According to r2SCAN, Mg2CdZn2Te5 [I-4m2] has a m_e* of 0.15 m₀. According to MACE-MPA-0 (machine-learned potential), AuBaMg2 [Cmcm, orthorhombic] has a formation energy of -0.5 eV per atom. According to PBEsol, HfTaNb [Imma] (remark: doubtful) has a λ_ep of 1.382 and a mean free path of electrons at 300 K of 1.030 nm. Measurements on HfTaNb (alloy, Im-3m) find an electron–phonon coupling constant of 0.868 (by McMillan's formula, McMillan formula). According to evGW@r²SCAN, BaNa4Sb2 [R-3m, rhombohedral] has a calculated band gap of 1.9 eV.